Computed values

Formula & Symmetry & Method & Result & measured \\
\hline
Zn(ClO2)2 & P-1 & r²SCAN & net magnetization 0.00 Bohr magnetons per atom & - \\
Bi4 Hg3 Pb1 Rb2 & P4mm, no. 99 & r²SCAN & fraction of incident solar radiation absorbed by a flat surface 48 %; plasmonic FOM (−Re ε/Im ε) at 633 nm 0.00; R at 633 nm 44 %; light transmittance τ_v of a layer of thickness 10 nm under daylight illumination 37 %; reflectance difference between polarizations at 633 nm 3 points; ratio of the second-largest to the largest principal plasma energy 1 & - \\
orthorhombic lead zirconate & - & r²SCAN & conduction-band effective mass 0.40 m₀ & - \\
NaPbOCl & P4/nmm & r2SCAN+rVV10 & conduction-band density of states effective mass 0.54 m₀; lightest principal electron mass 0.42 m₀; effective electron mass m_n* in the direction of largest mass 1.19 m₀; energy of the next band above the CBM at the same k-point, relative to the CBM 0.38 eV; hole DOS mass 6.93 m₀; lowest hole effective mass in any crystal direction 6.60 m₀ & - \\
Ni4 Si1 Yb1 & Cmmm, no. 65 & r²SCAN & net magnetization 0.00 Bohr magnetons per atom & - \\
Sr1 Tl3 & Fm3̄m, no. 225 & PBEsol & net magnetization 0.00 Bohr magnetons per atom & - \\
MgZnGe2O6 & R3 & HSE06 & theoretical direct band gap 5.18 eV; density ρ 5.62 g/cc; energy relative to competing phases 23 meV atom⁻¹ & - \\
Au1 In1 Zr2 & I4/mmm, no. 139 & PBEsol & logarithmic average phonon frequency ω_log 11.3 meV; London magnetic penetration depth of the defect-free crystal 45 nm; ξ_0 (clean limit) 271 nm; Fermi-surface variation of the superconducting energy gap Δ 39 %; twice the first moment of the Eliashberg function α²F(ω) 118 meV² & - \\
strontium metaniobate (SrNb₂O₆) & P3̄, no. 147 & HSE06 & theoretical bandgap 5.48 eV & SrNb2O6 (P21/c): band gap = 4.18 eV (powder, UV-vis diffuse reflectance absorption edge) \\
B2 Cs1 O6 Ta1 & Pmn2₁, no. 31 & r²SCAN & largest e_33 over all crystal orientations 0.64 C m⁻²; maximum e31,f 1.05 C m⁻²; g_33,max 99.9 mV m/N; maximum piezoelectric energy-harvesting FOM (e31,f)²/(ε_0ε_r) 10.9 GPa & - \\
cesium dibromoiodide (CsIBr₂) & Cmcm, no. 63 & r2SCAN+rVV10 & pressure dependence of the mean index of refraction d⟨n⟩/dP 58.50 10⁻³ per GPa; Brillouin figure (n⁷p²/ρv)_max 2544 10⁻⁹ m² s/kg & - \\
P2 S1 Se2 & P1, no. 1 & r2SCAN+D4 & net magnetization 0.00 Bohr magnetons per atom & - \\
Li2 Na2 P2 Sr1 & R3̄m, no. 166 & r2SCAN+rVV10 with independent particles and r2SCAN+rVV10's gap & electronic contribution to the relative permittivity at the independent-particle level 6.87; variation of the optical absorption onset with polarisation 0.24 eV & - \\
F2 Na2 O5 Ta2 & P2₁, no. 4 & HSE06 & theoretical bandgap 4.57 eV & - \\
Ag2ZnTeI2 & Pmn21 & r2SCAN+rVV10 & density ρ 5.73 g/cc; energy relative to competing phases 41 meV atom⁻¹; cohesive energy (E_coh) 2.57 eV per atom & - \\
Se4 Si1 W1 & Pca2₁, no. 29 & G0W0 with spin-orbit coupling & theoretical bandgap 1.78 eV & - \\
Br1 Cd1 F2 Tl1 & P4mm, no. 99 & rev-vdW-DF2 & formation energy from the elements -1.66 eV per atom & - \\
Ba1 Sr2 & Immm, no. 71 & r²SCAN & formation energy from the elements 0.01 eV per atom & - \\
wurtzite gallium arsenide & P6₃mc, no. 186 & DD-RSH-CAM with spin-orbit coupling & offset of the lowest direct gap above the band gap calculated with DD-RSH-CAM 0.00 eV & - \\
Bi1 Hg1 K1 & P6̄m2, no. 187 & r2SCAN+rVV10 & net magnetization 0.00 Bohr magnetons per atom & - \\
Cu1 F1 Pb1 S1 & P4/nmm, no. 129 & r2SCAN+rVV10 & formation energy from the elements -1.22 eV per atom & - \\
Cl1 Te1 Y1 & Pmmn, no. 59 & r2SCAN+D4 & theoretical bandgap 1.55 eV & - \\
Ba2 Cd1 Pd1 & Amm2, no. 38 & PBE & formation energy from the elements -0.43 eV per atom & - \\
NbFeIr2 & P4/mmm & r²SCAN & max. atomic moment 3.30 μB; μ_0M 0.00 T; Fermi-level spin polarization magnitude 0.0 %; energy by which FM order is favored over the best competing order -56 meV per magnetic atom & - \\
Al1 Au1 S3 & Pmma, no. 51 & a calculation of effective masses (r2SCAN on HSE06+D3's structure, without spin-orbit coupling) & magnitude of the exchange splitting of the valence band edge 0.00 eV & - \\
cubic perovskite barium metasilicate & Pm3̄m, no. 221 & HSE06 & theoretical direct band gap 3.33 eV; density ρ 6.59 g/cc; energy relative to competing phases 554 meV atom⁻¹ & BaSiO3 (P212121): density = 4.4 g/cm³ (given as specific gravity) \\
CdI2-type zirconium ditelluride & - & PBEsol & logarithmic average phonon frequency ω_log 12.1 meV; London magnetic penetration depth of the defect-free crystal 73 nm; ξ_0 (clean limit) 2947 nm; twice the first moment of the Eliashberg function α²F(ω) 78 meV² & - \\
Pd2AgH2 & I4/mmm & r²SCAN & formation energy from the elements -0.07 eV per atom & - \\
B5 Mo1 Ru2 & P6̄m2, no. 187 & r²SCAN & volume 9.4 Å^3/atom & - \\
Mg2 Pd1 & I4/mmm, no. 139 & r2SCAN+rVV10 & density ρ 4.89 g/cc; energy relative to competing phases 12 meV atom⁻¹; cohesive energy (E_coh) 3.18 eV per atom; N(E_F) 0.33 per eV per atom & - \\
Mg3Si2Te6 & P-31c & r2SCAN+rVV10 & volume 28.7 Å^3/atom & - \\
chalcopyrite zinc silicon arsenide & I4̄2d, no. 122 & r²SCAN & G 49 GPa; Young's modulus 121 GPa & - \\